{"compound": "AgTl2TaO4", "space_group": "Cm, No. 8", "method": "N12", "formation energy [eV/atom]": -1.45}
{"compound": "AgGa3As2Se2", "space_group": "P-4m2, No. 115", "method": "r2SCAN", "electron effective mass [m_e]": 0.06}
{"compound": "CsMg3ZnPAs2", "space_group": "Pmm2, No. 25", "method": "PBEsol", "formation energy [eV/atom]": -0.57}
{"compound": "Sc2Ti4C3", "space_group": "C2/m", "method": "PBEsol", "remark": "without LO-TO splitting", "highest zone-center phonon [cm-1]": 626}
{"compound": "germanium disulfide", "space_group": "P6_3/mmc, No. 194", "method": "r²SCAN+D3(BJ)", "density of states within about 0.2 eV of the Fermi level [states/eV per atom]": 0.380, "energy relative to the I-42d structure [meV/atom]": 512.8}
{"compound": "HfSnSe2Te2", "space_group": "P-3m1, No. 164", "method": "HSE06+D3(BJ)", "elastic constant C33 [GPa]": 52.70, "elastic constant C44 [GPa]": 17.76, "Poisson's ratio (Hill average)": 0.236}
{"compound": "LiZrPdGa", "space_group": "I-4m2", "method": "r2SCAN", "remark": "doubtful", "mean electronic relative permittivity": 19.41, "long-wavelength refractive index (mean over directions)": 4.406}
{"compound": "ordered Cd0.2Mg0.8O", "space_group": "I-4m2, No. 119", "method": "MACE-MPA-0 (machine-learned potential)", "formation energy [eV/atom]": -2.41}
{"compound": "NbVSe5", "space_group": "C2, No. 5", "method": "PBEsol", "density [g/cm³]": 6.065, "mean distance to the nearest neighbour [Å]": 2.409, "lattice constant a [Å]": 15.05, "lattice constant b [Å]": 6.300, "lattice constant c [Å]": 6.413, "β of the conventional cell [°]": 103.9}
{"compound": "TiNbRh4Al2", "space_group": "Pmm2, No. 25", "method": "GAM", "formation energy [eV/atom]": -0.57}
{"compound": "Cs2AuCdI", "space_group": "P4/nmm, No. 129", "system": "under 4 GPa", "method": "HSEsol+SOC", "volume [Å³/atom]": 33.8}
{"compound": "Ni2In-type MnCoGe", "system": "uniaxial ε_[11-20] = +3%, ε_⊥ = 0", "method": "SevenNet-0 (machine-learned potential)", "remark": "without LO-TO splitting", "highest zone-center phonon [cm-1]": 239}
{"compound": "Pb3ZnSSe3", "space_group": "Amm2, No. 38", "method": "r²SCAN+rVV10+SOC", "hole mass (harmonic mean over directions) [m_e]": 0.203}
{"compound": "Cs2N3Br", "space_group": "P4/mbm, No. 127", "method": "optB88-vdW", "electron effective mass [m_e]": 0.92}
{"compound": "MoIr2CuAl4", "space_group": "P4mm", "method": "LDA", "magnetic moment [μB/atom]": 0.00}
{"compound": "LaYCu2O4", "space_group": "P-3m1", "method": "r2SCAN", "lattice constant a [Å]": 3.696, "lattice constant c [Å]": 11.31, "density [g/cm³]": 5.198, "mean distance to the nearest neighbour [Å]": 1.942}
{"compound": "CsGeO6I", "space_group": "P312, No. 149", "method": "r2SCAN", "volume [Å³/atom]": 16.8}
{"compound": "Nb6RuAlC4", "space_group": "P-6m2, No. 187", "method": "PBEsol", "bulk modulus [GPa]": 235}
{"compound": "ordered Sc0.75Al0.25N", "space_group": "Pm-3m, No. 221", "system": "under 5 GPa", "method": "GW (G0W0@HSE06)", "calculated band gap [eV]": 1.73}
{"compound": "Mg3AgCu2", "space_group": "P4/mmm, No. 123", "method": "HSE06", "calculated band gap [eV]": 0.00}
{"compound": "CsKNaAs", "space_group": "P-3m1, No. 164", "method": "HSE06", "calculated smallest direct gap [eV]": 0.737}
{"compound": "NbTi3C2", "space_group": "Pm", "method": "HSE06", "density of states within about 0.2 eV of the Fermi level [states/eV per atom]": 0.510}
{"compound": "ordered K2Se0.5S2.5", "space_group": "Cm, No. 8", "method": "PBEsol", "remark": "doubtful", "static dielectric constant": 8.5}
{"compound": "CsRbLiRhBr6", "space_group": "P3m1, No. 156", "method": "PET-OMAD-S (machine-learned potential)", "volume [Å³/atom]": 30.0}
{"compound": "ordered In0.5Ga0.5I3", "space_group": "C2, No. 5", "method": "optB88-vdW", "formation energy [eV/atom]": -0.83}
{"compound": "MgZn2O3", "space_group": "I-4m2, No. 119", "system": "under 10 GPa", "method": "PBEsol", "calculated smallest direct gap [eV]": 1.557, "measured": "MgZn2O3 (alloy, P63mc): band gap 3.99 eV (film, optical transmission)"}
{"compound": "Hf2ZrTi6CN2", "space_group": "Cm, No. 8", "method": "PET-OMat-S (machine-learned potential)", "formation energy [eV/atom]": -0.84}
{"compound": "LiAlC", "space_group": "F-43m, No. 216", "method": "PBEsol", "bulk modulus [GPa]": 134}
{"compound": "scheelite-type scandium vanadate", "system": "-1.5% (001) biaxial strain", "method": "PBEsol", "volume [Å³/atom]": 10.1, "measured": "unstrained ScVO4 (I41/amd): volume 11.72 Å³/atom (diffraction)"}
{"compound": "BSiAsN4", "space_group": "R3, No. 146", "system": "lattice parameters set to BSiPN4 values", "method": "r2SCAN", "calculated smallest direct gap [eV]": 5.345}
{"compound": "Cd2HgSeTe2", "space_group": "C2, No. 5", "method": "PET-OMAD-S (machine-learned potential)", "bulk modulus [GPa]": 37}
{"compound": "TiTa5Pt2", "space_group": "P-4m2, No. 115", "method": "MACE-MPA-0 (machine-learned potential)", "volume [Å³/atom]": 17.0}